crystal & space group & case & theory & remark & result & measured \\
\hline
MgPb3SnS5 & R3m & - & r2SCAN meta-GGA & - & computed direct band gap 0.631 eV & - \\
chalcopyrite ZnGeP2 & - & +3% strain applied along the [110] axis & r2SCAN0 & - & computed direct band gap 2.567 eV & unstrained ZnGeP2 (chalcopyrite, I-42d): smallest direct gap = 2.34 eV (298 K, at Gamma) \\
CdZrN2 & I41/amd & +0.5% strain applied along the [001] axis & AM05 & - & computed direct band gap 1.504 eV & - \\
La2Zr2O7 & C2/m & - & r2SCAN meta-GGA & - & computed direct band gap 4.702 eV & - \\
MoSe3 & Pnma & - & DFT-LDA & - & computed direct band gap 0.208 eV & - \\
ordered In0.25Al0.75As0.25Sb0.75 & R3m & in the InAl3PSb3 lattice & LAK & - & computed direct band gap 1.157 eV & - \\
Al4ZrTi2O12 & R-3 & - & DFT (PBEsol) & - & computed direct band gap 3.319 eV & - \\
In2ScB2N5 & R3m & - & r2SCAN meta-GGA & - & computed direct band gap 1.189 eV & - \\
CaHg3STe3 & Amm2 & - & HSE06 hybrid DFT & - & computed direct band gap 0.298 eV; hole effective mass (harmonic mean over directions) 0.265 m_0 & - \\
LiTiIrSn & F-43m & - & DD-PBE0 & - & computed direct band gap 1.818 eV & - \\
Cs2PtAs2 & Cmcm & - & DFT-LDA & - & computed direct band gap 0.721 eV & - \\
ZnSnP14 & Pnma & -1.5% uniaxial strain along [010] & WC & doubtful: the k-points may have missed a band edge, or a crossing of bands & computed direct band gap 0.913 eV & unstrained ZnSnP14 (Pnma): band gap = 1.6 eV \\
In4AlP4Sb & Imm2 & - & HSE06 hybrid DFT & - & computed direct band gap 0.990 eV; median of the energy distribution of optical transitions 4.595 eV & - \\
Rb2HgSnSe4 & I-42m & - & DFT (PBEsol) & - & computed direct band gap 1.478 eV & - \\
ordered BeSnP1.5As0.5 & C2 & - & HSE06 hybrid DFT & - & computed direct band gap 1.624 eV; hole effective mass (harmonic mean over directions) 0.241 m_0 & - \\
ScTaN2O & P4mm & - & WC & - & computed direct band gap 1.462 eV & - \\
C10H5F5Fe & P21/m & under 2 GPa & DFT-LDA & - & computed direct band gap 2.702 eV & - \\
NaLiZnTe2 & P3m1 & +1.5% biaxial strain in the (0001) plane & ωB97X & - & computed direct band gap 5.745 eV & - \\
ordered Ba0.75Sr0.25PdTe & C2 & +1.5% (010) biaxial strain & revM11 & - & computed direct band gap 4.783 eV & - \\
SnSe2 & C2/c & - & r2SCAN0 & - & computed direct band gap 1.707 eV & SnSe2 (phase not stated): smallest direct gap = 1.97 eV (single crystal, 77 K, allowed direct transitions, n-type, optical absorption) \\
β-GaS & P63/mmc & - & HSE06+D3 & - & computed direct band gap 2.812 eV & smallest direct gap = 2.92 eV (modulated reflectance at room temperature) \\
chalcopyrite CuBSe2 & - & +0.5% (100) biaxial strain & GLLB-SC & - & computed direct band gap 2.744 eV & - \\
MgBeZn2O4 & I-42m & - & N12-SX & - & computed direct band gap 4.122 eV & - \\
C2I4 & P21/c & at 2 GPa & HSE06+D3 & - & computed direct band gap 3.399 eV; hole effective mass (harmonic mean over directions) 1.773 m_0 & - \\
PbSnS2 & Amm2 & +1% biaxial strain in the (001) plane & r2SCAN meta-GGA & doubtful: the k-points may have missed a band edge, or a crossing of bands & computed direct band gap 1.455 eV & - \\
α-PbO2 & Pbcn & at 6 GPa & HSE06 hybrid DFT & - & computed direct band gap 0.461 eV & - \\
LiZrIrSi & F-43m & - & TPSS & - & computed direct band gap 2.057 eV & - \\
Bi6O8Se & R-3 & - & r2SCAN meta-GGA & - & computed direct band gap 2.479 eV & - \\
Li2MoTe4 & I-42m & at 1 GPa & HSE06 hybrid DFT & - & computed direct band gap 1.067 eV & - \\
C4H20Cl6Ir2O6 & P-1 & - & r2SCANh & - & computed direct band gap 3.438 eV & - \\
ordered Zn0.5Hg0.5S0.25Se0.75 & P3m1 & +0.8% (0001) biaxial strain & r2SCAN meta-GGA & - & computed direct band gap 0.281 eV & - \\
C10H6As4Se4 & Fmmm & - & HSE06+D3(BJ) & - & computed direct band gap 0.633 eV; hole effective mass (harmonic mean over directions) 0.575 m_0 & - \\